First-principles data

K6AuCuO2 in P-6m2 by PBEsol => E_form -0.5 eV atom⁻¹
HgSnCO in R3m by PBE => GH 45.61 GPa, Hill-averaged Young's modulus 118.4 GPa, c11 164.3 GPa, c12 58.64 GPa, c13 57.73 GPa, c33 208.9 GPa
Na₂AsF in P6̄m2, #187, at 5 gigapascals by PBEsol => lattice parameter along the a axis 3.915 Å, lattice constant c 10.64 Å, ρ 3.292 g/cm³, mean nearest-neighbor separation 2.474 Å, average As-site bond length (first coordination sphere) 2.340 Å
wurtzite magnesium selenide by PBE+D3(BJ) => c33 68.50 GPa, c44 13.30 GPa, ν_VRH 0.371, longitudinal sound velocity vl (polycrystalline) 4.594 km/s, isotropic aggregate VS 2.081 km/s, Debye characteristic temperature from elastic data 234.5 K
NbTiCa₂O₆ in P4/mmm, #123, with the lattice vectors of Sr₂TiNbO₆ by PBE => mean nearest-neighbor separation 2.135 Å, mean bond length between the Ca site and its 12 nearest neighbours 2.835 Å
V₃MnLi₂O₈ in R3m, #160, at 8 gigapascals by PBE (remark: doubtful: the gap is so narrow that the bands may be inverted) => effective mass of electrons 1.63 mₑ
RuCoNiGe6 in P3m1 by SevenNet-0 (machine-learned potential) => compression modulus 112 GPa
InBN₂ in P3m1, #156 by PET-OMat-S (machine-learned potential) => lowest zone-center optical phonon frequency (negative if imaginary) -105.2 cm-1
NiCoMn₂P₂ in Pmn2₁, #31, +1.5% (001) biaxial strain by PBEsol => lattice parameter along the a axis 3.463 Å, cell length b 5.862 Å, lattice constant c 6.548 Å, ρ 7.232 g/cm³, mean nearest-neighbor separation 2.215 Å, minimum distance from Co to its nearest neighbors 2.150 Å
copper in Fm3̄m, #225 by LDA => compression modulus 201 GPa [lab value: bulk modulus = 137 GPa]
LaMn2Zn3 in Cmcm by PBE => cell volume per atom 19 Å3/atom
BiInCu₆ in Pmm2, #25 by LDA => E_form 0.1 eV atom⁻¹
NbScLi₄N₄ in P2/m, #10 by PBEsol => effective mass of electrons 0.58 mₑ
ordered Ba₀.₇₅Sr₀.₂₅Si₂ in Cmmm, #65, -1.6% (001) biaxial strain by PBEsol => lattice parameter along the a axis 8.195 Å, cell length b 9.657 Å, lattice constant c 7.186 Å, ρ 4.230 g/cm³, mean nearest-neighbor separation 2.707 Å, minimum distance from Sr to its nearest neighbors 3.373 Å
NiW in P4/mmm, #123, biaxially strained by +1.6% in the (001) plane, cell otherwise fixed by r2SCAN => lowest zone-center optical phonon frequency (negative if imaginary) 161.1 cm-1
wurtzite InP in P63mc, -2% biaxial strain in the (0001) plane by PBEsol => calculated smallest valence-to-conduction band gap at the same k-point 0.663 eV [lab value: InP (P63mc): band gap = 1.42 eV (nanostructure, 300 K, photoluminescence)]
WTaS₃Te in P3m1, #156 by optB88-vdW => near-Fermi-level density of states (DOS, window half-width ≈ 0.2 eV) 0.728 states/eV per atom
zirconium molybdate in C2/c, #15, +1.5% (010) biaxial strain by vdW-DF-cx => calculated band gap Eg 2.7 eV
calcite-type nickel carbonate by PBE => lowest zone-center optical phonon frequency (negative if imaginary) 208.9 cm-1
MoVC in P3m1, #156 by rev-vdW-DF2 => near-Fermi-level density of states (DOS, window half-width ≈ 0.2 eV) 0.497 states/eV per atom, mean Fermi velocity ⟨vF⟩ 4.573 10⁵ m/s
MgNa₂SiO₄ in C222₁, #20, with the lattice vectors of Na₂CdSiO₄ by r2SCAN => effective mass of electrons 0.46 mₑ
zinc telluride in F4̄3m, #216 by PET-OMAD-S (machine-learned potential) => cell volume per atom 28 Å3/atom [lab value: volume = 28.08 Å³/atom (diffraction)]
As₂SbTe₃ in P3m1, #156 by PBE+D3(BJ) => cell volume per atom 27 Å3/atom
Ca₂OsAgO₆ in Fm3̄m, #225 by MACE-MPA-0 (machine-learned potential) => cell volume per atom 14 Å3/atom
ordered SnS₀.₅Se₀.₅ in R3̄m, #166, with the lattice vectors of Cd₂SSe by PBEsol (remark: doubtful: so small a gap may close between the k-points) => calculated band gap Eg 0.0 eV
WNa₂Se₄ in Fd3̄m, #227 by PET-MAD-S 1.6 (machine-learned potential) => lowest zone-center optical phonon frequency (negative if imaginary) 34.40 cm-1
WV₂N₃ in P6̄2c, #190 by PET-OMAD-S (machine-learned potential) => lowest zone-center optical phonon frequency (negative if imaginary) 195.5 cm-1
SnZn₃MgO₆ in R3m, #160, -0.5% uniaxial deformation along [11̄00] by SevenNet-l3i5 (machine-learned potential) => cell volume per atom 12 Å3/atom
wurtzite gallium nitride in P6₃mc, #186, +1.5% (0001) biaxial strain by Tersoff (force field) => lowest zone-center optical phonon frequency (negative if imaginary) 151.8 cm-1
CGe2Si7 in R3m by PET-OMat-S (machine-learned potential) => E_form 0.2 eV atom⁻¹
ordered PbZr₀.₅Ti₀.₅O₃ in P4mm, #99 by PET-OMAD-S (machine-learned potential) => cell volume per atom 13 Å3/atom
Cu₅Ni₅La₂ in Amm2, #38, -1.5% (001) biaxial strain by PBE => longest Ni bond length in the first coordination shell 3.038 Å, lattice strain Δd/d0 of the (001) planes 1.499 %